DFT results

formula  space group  case  theory  remark  result  expt.
Cs$_{2}$CoS$_{2}$F  P$\bar{3}$m1  neutral vacancy on the sulfur sublattice, supercell of 24 atoms  DFT-r2SCAN  doubtful  computed largest energy gap near the Fermi level 0.389 eV; computed energy gap between occupied and unoccupied states 0.101 eV  -
orthorhombic barium disilicide  -  zinc at the silicon position (site 1 of 3), site fraction 1/32  DFT-HSE06  -  computed largest energy gap near the Fermi level 1.010 eV; computed energy gap between occupied and unoccupied states 1.010 eV  undoped BaSi2 (Pnma): band gap 1.24 eV (diffuse reflectance)
CaGa$_{4}$O$_{7}$  C2/c  phosphorus at the gallium position (site 2 of 2), site fraction 1/8  vdW-DF2  -  computed largest energy gap near the Fermi level 1.858 eV; computed energy gap between occupied and unoccupied states 1.858 eV  -
Rb$_{2}$LiAlF$_{6}$  P$\bar{3}$m1  -  DFT-PBEsol  -  computed largest energy gap near the Fermi level 7.033 eV; computed energy gap between occupied and unoccupied states 7.033 eV  -
K$_{2}$Zn$_{3}$O$_{4}$  C2/c  sulfur at the oxygen position (site 1 of 2), site fraction 1/16  DD-PBE0  -  computed largest energy gap near the Fermi level 4.147 eV; computed energy gap between occupied and unoccupied states 4.147 eV  -
RbTl$_{2}$InBr$_{4}$  P2/m  -  DFT-HSE06  -  computed largest energy gap near the Fermi level 2.680 eV; computed energy gap between occupied and unoccupied states 2.680 eV  -
BaYAgS2Se  Cmcm  neutral Ba vacancy, 36-atom cell  DFT-HSE06  -  computed largest energy gap near the Fermi level 2.486 eV; computed energy gap between occupied and unoccupied states 0.000 eV  -
O1-nickel dioxide  -  iridium at the nickel position, site fraction 1/9  HSE06+D3(BJ)  doubtful  computed largest energy gap near the Fermi level 1.020 eV  -